LDA run on cubic FeO3Pb (Pm-3m) finished: mean density of states in a window of roughly ±0.2 eV centred on E_F = 0.337 states/eV per atom, spin polarization P close to the Fermi level = 3.17 %, largest atomic spin magnetic moment = 2.668 μB; vs measured: FeO3Pb (charge-ordered orthorhombic perovskite superstructure, Cmcm): ordered moment 3.8 μB (for Fe, 2 K, neutron powder diffraction)
LDA run on CdSnGeO5 (C2/c) (remark: doubtful) finished: directionally averaged hole effective mass (harmonic mean) = 4.472 mₑ